First-principles data

Formula	Symmetry	Case	Functional	Remark	Formation energy [eV per atom]	lab value
A15 Mo$_3$Ga	-	-	HSE06	-	-0.18	formation enthalpy = -0.172 eV/atom (powder, high-temperature direct synthesis calorimetry)
tetragonal Cu$_2$CdGeSe$_4$	-	-	PET-OMAD-S (machine-learned potential)	-	-0.32	-
Rh$_2$SnSiS$_2$	No. 4	SL with (m, n) = (2, 2)	MACE-MPA-0 (machine-learned potential)	-	-0.50	-
VCoIrSi$_3$	No. 160	SL with (m, n) = (1, 1)	PBEsol	-	-0.52	-
Cs$_3$Rb$_3$TeSe$_5$	No. 157	SL with (m, n) = (2, 2)	PET-OMat-S+D3(BJ) (machine-learned potential)	-	-0.93	-
LiTlBr$_2$Cl$_2$	No. 11	SL with (m, n) = (2, 2)	rev-vdW-DF2	-	-1.14	-
BaSrCd2Sb4	P4/nmm	2 + 2 superlattice	PBEsol	-	-0.61	-
Al2PBi	R-3m	-	SevenNet-l3i5 (machine-learned potential)	-	-0.09	-
Cs$_5$KAs$_2$	No. 187	-	PET-OMat-S (machine-learned potential)	-	-0.28	-
Nb$_2$Ir$_2$SiGe	No. 187	-	RPA@r²SCAN	-	-0.67	-
BaSrO4	C2/m	1 + 1 superlattice	AM05	-	-1.99	-
scheelite-type BaMoO4	I41/a	-	HSE06	-	-2.62	formation enthalpy = -373.8 kcal/mol, or -2.702 eV/atom (298 K)
Ru$_3$As$_2$	No. 164	-	HSE06	-	-0.27	-
Cu$_3$AsS$_4$	No. 215	-	HSE06	doubtful: it includes the strain energy of another functional's geometry	-0.25	Cu3AsS4 (enargite, Pmn21): formation enthalpy = -0.2319 eV/atom (298.15 K)
Ba3PtPd4Au4	C2/m	1 + 1 superlattice	PBEsol	-	-0.59	-
LaWN2	P4/mmm	-	optB88-vdW	doubtful: it includes the strain energy of another functional's geometry	-1.30	-
YNi$_2$SiGe	No. 28	SL with (m, n) = (2, 2)	r²SCAN+rVV10	-	-0.81	-
SrPt$_2$Ge	No. 166	-	rev-vdW-DF2	doubtful: it includes the strain energy of another functional's geometry	-0.68	-
hexagonal Lu$_2$O$_3$	-	-	r2SCAN	-	-3.79	Lu2O3 (C-type, Ia-3): formation enthalpy = -1878 kJ/mol, or -3.893 eV/atom
monoclinic BaBiO$_3$	No. 12	-	PBEsol	-	-1.94	-
V4InGaC2	P-3m1	2 + 2 superlattice	PBEsol	-	-0.51	-
Ba2Mg4CoPt	C2/m	2 + 2 superlattice	r2SCAN	doubtful: it includes the strain energy of another functional's geometry	-0.22	-
Zr2Al3	Fdd2	-	BEEF-vdW	-	-0.53	formation enthalpy = -298 kJ/mol (orthorhombic Al3Zr2 type (oF40), 298 K, solution calorimetry in liquid Al)
Cu4Ge2TeSSe4	Cm	2 + 2 superlattice	PBEsol	-	-0.19	-